## FeB-type manganese monoboride
GGA-PBEsol results
lattice constant a: 5.380 Å
lattice constant b: 2.971 Å
lattice constant c: 4.077 Å
density: 6.703 g/cm³
mean distance to the nearest neighbour: 1.974 Å
lab value: a = 5.56, b = 2.977, c = 4.145 Å (diffraction, on the paper's own axes), density = 6.2 g/cm³ (288 K)

## trigonal In$_2$AuCl$_3$ [No. 164]
GGA-PBEsol results
energy of formation: -0.44 eV per atom

## tetragonal MnTe (manganese monotelluride) [No. 119], at 3 GPa
GGA-PBEsol results
net moment: 0.00 μB per atom

## trigonal MgSiN$_2$ (magnesium silicon nitride) [No. 156]
r²SCAN results
energy of formation: -0.99 eV per atom